Computed values

orthorhombic VKCl5 (space group Imm2, No. 44) / r2SCAN+U+rVV10 / net magnetic moment μ: 0.14 μ_B/atom
hexagonal Ga2MnZr6 (space group P-62m, No. 189) / DFT-r2SCAN / net magnetic moment μ: 0.00 μ_B/atom
Ti3ZnAl2 (space group P4/mmm) / DFT-r2SCAN / net magnetic moment μ: 0.31 μ_B/atom
tetragonal GaVMn2 (space group P4/mmm, No. 123) / DFT-r2SCAN / net magnetic moment μ: 1.00 μ_B/atom [expt.: GaVMn2 (Fm-3m): saturation moment per atom 0.45 μB (polycrystal, 5 K, SQUID VSM magnetisation)]